Calculated properties

Task: estimate the r²SCAN+SOC result for Ag<sub>3</sub>Pd (space group No. 139).
Answer: cell volume per atom 17 A^3/atom

Q: What does HSEsol give for TaMnPt2 (space group Fmmm)?
A: The cell volume per atom is 15 A^3/atom.

Task: estimate the GFN1-xTB (tight binding) result for TaTi<sub>7</sub>C<sub>4</sub> (space group No. 160).
Answer: cell volume per atom 12 A^3/atom

Task: estimate the r2SCAN result for AuPd<sub>2</sub>Ba (space group No. 166).
Answer: ρ<sub>ph</sub>(300 K) in the ab plane 6.521 uOhm cm, e-ph resistivity at 300 K (I ∥ c) 52.57 uOhm cm, electron-phonon coupling parameter 0.215 and 300 K electron mean free path 17.54 nm

Q: What does r2SCAN give for W2C (space group Pnnm)?
A: The calculated band gap is 0.0 eV.
When W2C (orthorhombic, Pbcn) is measured, the band gap is 0 eV (metallic, no gap).

Task: estimate the MACE-MPA-0 (machine-learned potential) result for RuYO<sub>3</sub> (space group No. 62) (+2.4% (010) biaxial strain, out-of-plane dimension fixed) (remark: without LO-TO splitting).
Answer: highest phonon wavenumber at q = 0 (without LO–TO splitting) 476 cm-1

Task: estimate the r²SCAN+D3(BJ) result for YBaF<sub>5</sub> (space group No. 123) (-2.25% (001) biaxial strain, out-of-plane dimension fixed).
Answer: frequency of the lowest Γ-point optical mode (negative values denote imaginary frequencies) 104.6 cm-1, average high-frequency dielectric constant 2.597, isotropically averaged refractive index n(λ → ∞) 1.611 and optical birefringence (extraordinary minus ordinary) -0.021

Task: estimate the r2SCAN result for Ga<sub>3</sub>InSbAs<sub>3</sub> (space group No. 38) (at 2 GPa).
Answer: maximum first-shell Ga–neighbour separation r<sub>max</sub> 2.619 Å and relative volume variation -2.928 %

Task: estimate the r2SCAN result for AuPd<sub>2</sub>V (space group No. 123).
Answer: N(E) within ~0.2 eV of E<sub>F</sub> 0.833 states/eV per atom, mean Fermi velocity ⟨v<sub>F</sub>⟩ 4.317 10⁵ m/s, unscreened plasma energy averaged over polarisation directions 6.045 eV, in-plane Drude plasma frequency 6.535 eV, intraband plasma frequency ω<sub>p</sub> (E ∥ c) 4.918 eV and direction-averaged resistivity scaling figure of merit (ρ<sub>0λ</sub>) 7.386 10⁻¹⁶ Ω m²

Task: estimate the HSE06 result for AlIn<sub>2</sub>Sc<sub>2</sub>N<sub>5</sub> (space group No. 160) (at 8 GPa).
Answer: calculated band gap 3.0 eV

Task: estimate the PBEsol result for zircon-type LuPO<sub>4</sub>.
Answer: cell volume per atom 11 A^3/atom
In the lab, LuPO4 (I41/amd) shows a volume of 11.44 Å³/atom (298 K, diffraction).

Q: What does PBEsol give for BaZnMgTe3 (space group Cmcm)?
A: The cell volume per atom is 30 A^3/atom.

Q: What does PBEsol+U+D4 give for Cu<sub>2</sub>CaSiSe<sub>4</sub> (space group No. 121)?
A: The directionally averaged hole effective mass (harmonic mean) is 0.693 mₑ, the G<sub>Hill</sub> is 7.77 GPa, the isotropic Young's modulus in the Voigt–Reuss–Hill (VRH) scheme is 22.11 GPa, the elastic stiffness c11 is 95.66 GPa and the elastic stiffness c12 is 70.10 GPa.

Q: What does HSE06 give for Ti<sub>2</sub>SbS (space group No. 160)?
A: The cell volume per atom is 17 A^3/atom.

Q: What does PBEsol give for In<sub>2</sub>CdTe<sub>4</sub> (space group No. 121)?
A: The cell volume per atom is 34 A^3/atom.
As measured, In2CdTe4 (I-4) has a volume of 34.10 Å³/atom (diffraction).

Task: estimate the PET-OMat-S (machine-learned potential) result for ScNiGa (space group P63/mmc).
Answer: ΔH<sub>f</sub> -0.6 eV per atom